Calculated properties

- BaPt2In (R-3m): r2SCAN meta-GGA length of lattice vector a 4.657 Å, lattice parameter c 16.55 Å, crystallographic density D_x 10.29 g/cc, mean nearest-neighbour distance 2.851 Å
- Sr3V2O8 (R-3m, no. 166), (0001)-plane biaxial strain: -3.6%: r2SCAN meta-GGA length of lattice vector a 5.407 Å, lattice parameter c 20.60 Å, crystallographic density D_x 4.706 g/cc, mean nearest-neighbour distance 1.884 Å, minimum first-shell distance around V 1.698 Å, longest V bond length in the first coordination shell 1.705 Å; vs measured: unstrained Sr3V2O8 (R-3m): a = 5.621, c = 20.1 Å (diffraction)
- Zr2PdNiCu2In2 (P-4m2): r2SCAN meta-GGA length of lattice vector a 4.508 Å, lattice parameter c 6.477 Å, crystallographic density D_x 8.884 g/cc, mean nearest-neighbour distance 2.755 Å
- ordered ZnSn0.5Ge0.5N2 (I-4, no. 82), uniaxial [001] strain of -1%: r2SCAN meta-GGA length of lattice vector a 4.664 Å, lattice parameter c 9.075 Å, crystallographic density D_x 6.361 g/cc, mean nearest-neighbour distance 1.937 Å, minimum first-shell distance around Zn 2.033 Å, longest Zn bond length in the first coordination shell 2.058 Å
- Sc2RuIn (P4/mmm, no. 123), pressure: 4.5 GPa: r2SCAN meta-GGA length of lattice vector a 3.268 Å, lattice parameter c 6.951 Å, crystallographic density D_x 6.840 g/cc, mean nearest-neighbour distance 2.824 Å, minimum first-shell distance around Ru 2.749 Å, longest Ru bond length in the first coordination shell 2.749 Å; vs measured: Sc2RuIn (P4/mmm) at ambient pressure: a = 3.303, c = 7.052 Å (293 K, diffraction)
- TiPt6Pd (P4/mmm, no. 123), (001)-plane biaxial strain: -2%: r2SCAN meta-GGA length of lattice vector a 5.446 Å, lattice parameter c 4.003 Å, crystallographic density D_x 18.53 g/cc, mean nearest-neighbour distance 2.705 Å, minimum first-shell distance around Ti 2.723 Å, longest Ti bond length in the first coordination shell 2.759 Å
- ordered Mg0.2Cd0.8S (R3m, no. 160), (11-20)-plane biaxial strain: -1.2%: HSE06 hybrid DFT length of lattice vector a 4.107 Å, lattice parameter c 49.97 Å, crystallographic density D_x 4.279 g/cc, mean nearest-neighbour distance 2.504 Å, minimum first-shell distance around Cd 2.528 Å, longest Cd bond length in the first coordination shell 2.538 Å
- SrPtCuZn (R3m): r2SCAN meta-GGA length of lattice vector a 4.341 Å, lattice parameter c 15.77 Å, crystallographic density D_x 7.969 g/cc, mean nearest-neighbour distance 2.640 Å, minimum first-shell distance around Sr 2.959 Å, longest Sr bond length in the first coordination shell 3.712 Å
- RuAl2 (Fddd, no. 70), (001)-plane biaxial strain: -3%: r2SCAN meta-GGA length of lattice vector a 4.565 Å, lattice constant b 7.740 Å, lattice parameter c 8.916 Å, crystallographic density D_x 6.537 g/cc, mean nearest-neighbour distance 2.559 Å, minimum first-shell distance around Ru 2.559 Å; vs measured: RuAl2 (Fddd): a = 4.715 Å (on the paper's own axes); unstrained RuAl2 (Fddd): density 6.206 g/cm³ (X-ray)
- α-TiAu: r2SCAN meta-GGA length of lattice vector a 3.328 Å, lattice parameter c 6.091 Å, crystallographic density D_x 12.05 g/cc, mean nearest-neighbour distance 2.721 Å; vs measured: a = 3.335, c = 6.028 Å
- InGa4Sb5 (Imm2): r2SCAN meta-GGA length of lattice vector a 4.396 Å, lattice constant b 21.99 Å, lattice parameter c 6.213 Å, crystallographic density D_x 5.543 g/cc, mean nearest-neighbour distance 2.671 Å, average nearest-neighbor distance around Sb (CN = 4) 2.693 Å
- Sc2TiZnN (P4/mmm, no. 123): r2SCAN meta-GGA length of lattice vector a 4.356 Å, lattice parameter c 4.137 Å, crystallographic density D_x 4.595 g/cc, mean nearest-neighbour distance 2.299 Å, average nearest-neighbor distance around Zn (CN = 12) 3.029 Å
- KLaHgBr6 (P312, no. 149), pressure: 1 GPa: HSE06 hybrid DFT length of lattice vector a 7.371 Å, lattice parameter c 6.923 Å, crystallographic density D_x 4.374 g/cc, mean nearest-neighbour distance 2.877 Å, K-site bond length averaged over the 6 nearest neighbours 3.246 Å
- rhombohedral LaGaO3 (R-3c): r2SCAN meta-GGA length of lattice vector a 5.539 Å, lattice parameter c 13.36 Å, crystallographic density D_x 7.204 g/cc, mean nearest-neighbour distance 2.068 Å, minimum first-shell distance around O 1.979 Å, longest O bond length in the first coordination shell 1.979 Å; vs measured: a = 5.543, c = 13.437 Å (trigonal); LaGaO3 (perovskite, Pnma): density 7.208 g/cm³ (from unit-cell volume)
- LaOsSi3 (I4mm, no. 107), (001)-plane biaxial strain: -3%: r2SCAN meta-GGA length of lattice vector a 4.154 Å, lattice parameter c 10.22 Å, crystallographic density D_x 7.784 g/cc, mean nearest-neighbour distance 2.499 Å, minimum first-shell distance around Os 2.357 Å, longest Os bond length in the first coordination shell 2.384 Å
- BaSrCaB2O6 (Cm, no. 8): r2SCAN meta-GGA length of lattice vector a 9.510 Å, lattice constant b 5.364 Å, lattice parameter c 6.561 Å, crystallographic density D_x 4.365 g/cc, mean nearest-neighbour distance 1.704 Å, conventional unit-cell parameter β 119.6 °
- MgTi5 (P-6m2, no. 187), pressure: 10 GPa: r2SCAN meta-GGA length of lattice vector a 2.869 Å, lattice parameter c 13.89 Å, crystallographic density D_x 4.421 g/cc, mean nearest-neighbour distance 2.777 Å, minimum first-shell distance around Mg 2.869 Å, longest Mg bond length in the first coordination shell 2.984 Å
- CsRbAuCl (R3m, no. 160): r2SCAN meta-GGA length of lattice vector a 4.881 Å, lattice parameter c 24.51 Å, crystallographic density D_x 4.441 g/cc, mean nearest-neighbour distance 3.419 Å, average nearest-neighbor distance around Rb (CN = 6) 3.420 Å
- GeS (P3m1, no. 156), (0001)-plane biaxial strain: +2%: r2SCAN+rVV10 length of lattice vector a 3.535 Å, lattice parameter c 4.430 Å, crystallographic density D_x 3.626 g/cc, mean nearest-neighbour distance 2.435 Å, minimum first-shell distance around Ge 2.435 Å, longest Ge bond length in the first coordination shell 2.435 Å; vs measured: unstrained GeS (amorphous): density 3.31 g/cm³
- TiSiC2 (Pmn21, no. 31): r2SCAN meta-GGA length of lattice vector a 3.175 Å, lattice constant b 6.589 Å, lattice parameter c 4.472 Å, crystallographic density D_x 3.549 g/cc, mean nearest-neighbour distance 1.927 Å
- HgSc4As4Se (R3m, no. 160): HSE06 hybrid DFT length of lattice vector a 4.342 Å, lattice parameter c 52.51 Å, crystallographic density D_x 4.410 g/cc, mean nearest-neighbour distance 2.612 Å, minimum first-shell distance around Se 2.571 Å, longest Se bond length in the first coordination shell 2.746 Å
- CdS (P42/mnm), -2.4% uniaxial strain along [110]: r2SCAN meta-GGA length of lattice vector a 7.066 Å, lattice parameter c 4.236 Å, crystallographic density D_x 4.540 g/cc, mean nearest-neighbour distance 2.511 Å, minimum first-shell distance around S 2.506 Å, longest S bond length in the first coordination shell 2.580 Å; vs measured: unstrained CdS (P63mc): density 4.87 g/cm³
- BeZnSeTe (R3m): r2SCAN meta-GGA length of lattice vector a 4.008 Å, lattice parameter c 19.56 Å, crystallographic density D_x 5.144 g/cc, mean nearest-neighbour distance 2.341 Å, minimum first-shell distance around Se 2.223 Å, longest Se bond length in the first coordination shell 2.462 Å
- BaCu2HfS4 (I222, no. 23), uniaxial [100] strain of +2.4%: r2SCAN meta-GGA length of lattice vector a 6.298 Å, lattice constant b 7.431 Å, lattice parameter c 8.283 Å, crystallographic density D_x 4.893 g/cc, mean nearest-neighbour distance 2.356 Å, minimum first-shell distance around Hf 2.408 Å